At the DFT (r2SCAN) level, the (110) surface of ZrV4Ru5 (space group P4/mmm) (6.3 Å film) shows a density of states within about 0.2 eV of the Fermi level of 0.859 states/eV per atom.

At the DFT (PBEsol) level, Sc2La5Mg (space group I4mm) shows a density of states within about 0.4 eV of the Fermi level of 1.335 states/eV per atom.

Experimentally, bulk ScSi (Cmcm) has a band gap of 0 eV (metallic, no gap). According to r2SCAN+D3(BJ)-ATM, the (100) surface plane of CrB-type scandium monosilicide (9.9 Å thick film) has a theoretical band gap of 0.00 eV.

At the DFT (r2SCAN) level, the (110) surface plane of Cs3BAs2 (space group C2/c) (13.5 Å thick film) shows an ionization energy of 2.57 eV.

According to DFT (r2SCAN), neutral interstitial niobium in NbRb3Se3Te (space group R3m) (32-atom supercell) has a largest shift of a host atom of 1.787 Å.

According to r2SCAN+rVV10, Ti5CN4 (space group I4/mmm) has a density of states within about 0.4 eV of the Fermi level of 0.380 states/eV per atom.

Measurements on ZnMn (Pm-3m) find a volume of 14.47 Å³/atom (diffraction). According to MACE-MPA-0 (machine-learned potential), ZnMn (space group P4/mmm) has a volume of 13.6 Å³/atom.

At the DFT (PBEsol) level, the (110) surface of Co2PtNiAl2 (space group P4mm) (5.9 Å film) shows a density of states within about 0.2 eV of the Fermi level of 0.968 states/eV per atom, a spin polarisation near the Fermi level of -33.05 % and a largest spin moment on one atom of 1.321 μB.

According to DFT (PBEsol), a neutral gold vacancy in Ag2Au4Ca (space group I4/mmm) (relative to the pure elements, supercell of 28 atoms) has a defect formation energy of 0.87 eV.

At the DFT (r2SCAN) level, a neutral vanadium vacancy (8-fold site) in V5P3 (space group P63/mcm) (32-atom supercell) shows a largest shift of a host atom of 0.114 Å.

According to optB88-vdW, a neutral Zn-on-S antisite in H2ZnSO5 (space group C2/c) (36-atom cell, from the pure elements) (remark: doubtful: it includes the strain energy of another functional's geometry) has a defect formation energy of 7.74 eV.

According to hybrid DFT (HSE06), the (110) surface plane of AuSn (space group Pm-3m) (14.8 Å thick film) has a density of states within about 0.2 eV of the Fermi level of 0.338 states/eV per atom.

According to r2SCAN+D3(BJ), an atomically thin sheet of ScLuS2Br2 (space group Pmm2) (2 ML) (remark: doubtful) has an ionization energy of 7.06 eV.

At the DFT (r2SCAN) level, S substituting for Te in Hf5Te4 (space group I4/m) (1 in 12) shows a substitution energy of -0.96 eV.

At the BLYP level, Au substituting for Mg (next to 2 S and 4 Se) in Mg5S4Se (space group I4/mmm) (1 in 25) (remark: doubtful: the moment doesn't fit the electron count, so bands are partly filled on this k-mesh) shows a theoretical widest gap near the Fermi level of 1.068 eV and a theoretical gap between filled and empty levels of 0.000 eV.

At the hybrid DFT (HSE06) level, an atomically thin sheet of InSiTe3 shows an electron affinity of 4.17 eV.